Relaxed structures from a DFT study of Ag on Mg's site in MgAl2O4 (Fd-3m)

They can include metastable forms and reference structures, such as a clean host or a free molecule. Learned potentials proposed many of the starting structures, and made any amorphous part.

A periodic cell (AgAl24Mg11O48, charge +1), relaxed in DD-RSH-CAM with forces of up to 0.17 eV/Å left:
84
Lattice="-8.0847 -4.0424 4.0424 -4.0424 4.0424 8.0847 -4.0424 8.0847 -4.0424" pbc="T T T"
Al -4.038 6.01 -2.021
O -5.937 6.192 -1.906
O -9.924 3.883 -0.182
O -4.146 6.2 -0.121
O -5.941 7.984 -0.115
Al -2.063 2.016 -0.031
Al -7.978 4.059 0.007
Al -6.048 6.083 0.004
O -3.939 1.895 0.11
O -6.137 4.166 0.107
O -7.958 5.947 0.118
Mg -7.072 1.011 1.01
Ag -11.15 5.079 1.042
Mg -7.078 9.106 1.01
O -3.948 0.104 1.906
O -10.223 1.918 1.895
O -2.14 1.894 1.892
O -7.951 4.157 1.899
O -6.16 5.951 1.903
Al -2.089 0.004 2.014
Al -4.052 2.019 2.014
Al -6.046 4.037 2.028
Al -8.04 6.07 2.049
O -8.209 -0.11 2.115
O -5.949 2.133 2.129
O -4.154 3.923 2.125
O -8.181 7.981 2.146
O -12.282 3.908 2.176
O -9.896 6.192 2.228
Mg -5.065 -1.021 3.031
Mg -9.092 3.041 3.033
Mg -5.049 7.063 3.038
O -8.293 -1.901 3.829
O -10.008 -0.109 3.914
O -4.157 2.127 3.917
O -5.946 3.918 3.921
O -9.981 7.983 3.946
Al -8.096 0.016 4.028
Al -6.064 2.011 4.036
Al -4.049 4.03 4.022
O -8.165 6.188 3.962
Al -8.085 8.074 4.045
O -7.972 1.904 4.15
Al -12.122 4.057 4.11
Al -10.077 6.072 4.084
O -6.184 0.094 4.158
O -10.223 4.161 4.171
O -12.007 5.955 4.167
O -6.173 8.187 4.154
O -7.957 10.001 4.161
Mg -11.115 9.11 5.048
Mg -11.115 1.011 5.05
Mg -7.073 5.027 5.051
O -7.965 0.098 5.938
O -6.176 1.903 5.946
O -3.922 4.143 5.928
O -7.967 8.201 5.949
O -12.019 4.169 5.974
O -10.223 5.956 5.966
Al -6.054 0.019 6.071
Al -8.087 2.014 6.058
Al -10.098 4.039 6.072
Al -12.119 6.077 6.069
O -5.982 6.182 6.141
Al -6.063 8.07 6.064
O -9.995 2.136 6.171
O -8.203 3.919 6.177
O -14.033 6.2 6.192
O -12.249 7.985 6.191
Mg -9.088 -1.024 7.048
Mg -5.054 3.034 7.068
Mg -9.074 7.066 7.069
O -8.208 2.127 7.965
O -9.999 3.925 7.968
O -12.252 6.206 7.977
Al -10.11 2.025 8.065
Al -8.096 4.031 8.076
Al -14.149 5.975 8.09
O -10.217 0.105 8.16
O -12.012 1.895 8.183
O -6.191 4.144 8.198
Al -10.114 0.009 9.998
O -10.229 1.892 9.982
Al -12.155 2.017 10.059

A periodic cell (AgAl24Mg11O48, charge +3), relaxed in DD-RSH-CAM with forces of up to 0.29 eV/Å left:
84
Lattice="-8.0847 -4.0424 4.0424 -4.0424 4.0424 8.0847 -4.0424 8.0847 -4.0424" pbc="T T T"
Al -4.065 5.959 -1.986
O -5.963 6.148 -1.877
Al -6.146 8.037 -1.887
O -4.147 6.144 -0.066
Al -2.102 2.135 -0.043
Al -7.945 4.043 0.023
O -9.849 4.084 0.032
Al -6.002 6.043 0.025
O -5.943 7.967 -0.045
O -3.9 1.862 0.142
O -6.11 4.143 0.145
O -7.881 5.951 0.143
O -1.772 0.252 0.254
Ag -12.034 4.901 0.849
Mg -7.076 1.065 1.037
O -10.171 5.056 0.995
Mg -7.077 9.108 1.06
O -3.911 0.095 1.909
O -10.254 1.879 1.888
O -7.885 4.162 1.926
O -6.088 5.95 1.939
O -2.113 1.919 1.954
Al -5.988 4.029 2.046
Al -7.877 6.026 1.999
O -8.24 -0.052 2.085
Al -4.004 2.029 2.079
O -5.903 2.141 2.148
O -8.316 7.878 2.08
O -4.109 3.914 2.161
O -12.24 3.748 2.295
Mg -9.143 3.093 2.987
Mg -5.062 -1.03 3.109
Mg -5.01 7.08 3.062
O -8.207 -1.727 3.75
O -8.325 6.123 3.824
O -10.068 7.886 3.83
O -10.024 -0.071 3.912
O -5.916 3.956 3.939
Al -8.094 0.127 4.001
Al -6.06 2.084 4.019
O -4.142 2.146 3.975
Al -8.127 8.055 4.012
Al -12.117 4.021 4.144
Al -4.016 4.053 4.052
O -6.236 8.159 4.111
O -8.002 9.967 4.14
O -6.183 0.176 4.177
O -7.983 1.985 4.151
O -10.221 4.197 4.212
O -11.996 5.954 4.18
Al -10.137 6.06 4.282
Mg -7.099 5.052 5.023
Mg -11.096 1.024 5.103
Mg -11.134 9.099 5.056
O -7.951 0.143 5.93
O -8.016 8.144 5.904
Al -6.097 0.24 6.036
O -6.195 2.017 5.954
O -12.023 4.197 5.999
O -3.884 4.212 5.977
Al -6.08 8.078 6.04
Al -8.11 2.101 6.057
Al -10.124 4.05 6.121
O -10.237 5.977 6.059
Al -12.164 6.088 6.129
O -5.993 6.198 6.149
O -9.981 2.172 6.202
O -8.202 3.989 6.233
O -12.246 7.983 6.213
O -14.076 6.267 6.269
Mg -5.007 3.053 7.027
Mg -9.071 -0.977 7.09
Mg -9.052 7.065 7.134
O -8.165 2.193 7.977
O -10.036 3.945 8.002
O -12.281 6.204 8.007
Al -10.096 2.037 8.093
Al -8.222 4.062 8.129
Al -14.166 5.973 8.121
O -10.185 0.141 8.201
O -11.987 1.912 8.185
Al -10.083 0.076 10.043
O -10.191 1.944 9.984
Al -12.122 2.085 10.015
